Simulation summary

## YLiO2 in P63/mmc
MS-PBEl results
average volume per atom: 15.2 A^3/atom
experiment: YLiO2 (P21/c): volume 12.87 Å³/atom (diffraction)

## FeCu4S4 in I-42m, under uniaxial strain of +1% in the [001] direction
DFT-HSE06 results
mean density of states in a window of roughly ±0.2 eV centred on EF: 0.262 states/eV per atom
electron spin polarization in an energy window around EF: 92.38 %
largest on-site spin moment: 3.603 Bohr magnetons
total energy per atom referenced to zero strain: 0.333 meV per atom
longitudinal stress in uniaxial tension (+) or compression (−): 0.589 GPa